Na2ZnSn2S6 (Fdd2): theory against experiment

Band gap: calculated: HSE06+D3 2.94 eV; PBE 1.68 eV; optB88-vdW 1.59 eV; vdW-DF-cx 1.68 eV; OFR2 1.88 eV; vdW-DF2 1.32 eV; an optimally tuned hybrid with spin-orbit coupling, on the r2SCAN+rVV10 structure 3.59 eV; PBEsol 1.68 eV; G0W0 from HSE06, on the r2SCAN+rVV10 structure 3.65 eV; r2SCAN 2.19 eV; PBE0, on the r2SCAN+rVV10 structure 3.52 eV; PBE0 3.57 eV; HSE06 2.87 eV; B3LYP, on the r2SCAN+rVV10 structure 3.10 eV | experiment: 2.71 eV (orthorhombic)
Volume: calculated: vdW-DF2 27.64 Å³/atom; revPBE+D3 24.32 Å³/atom; OFR2 24.92 Å³/atom; HSE06 26.15 Å³/atom; PBE+D3 24.81 Å³/atom; AM05 25.96 Å³/atom; PBE 26.63 Å³/atom; PBEsol 25.07 Å³/atom; RPBE 28.41 Å³/atom; optB86b-vdW 25.26 Å³/atom; r2SCAN+D4 25.41 Å³/atom; r2SCAN 25.81 Å³/atom; LDA 23.82 Å³/atom; r2SCAN0 25.57 Å³/atom | experiment: 25.28 Å³/atom (293 K, diffraction)
Density: calculated: r2SCAN+rVV10 3.26 g/cm³ | experiment: 3.239 g/cm³ (orthorhombic, from X-ray cell); 3.231 g/cm³ (orthorhombic, from X-ray cell)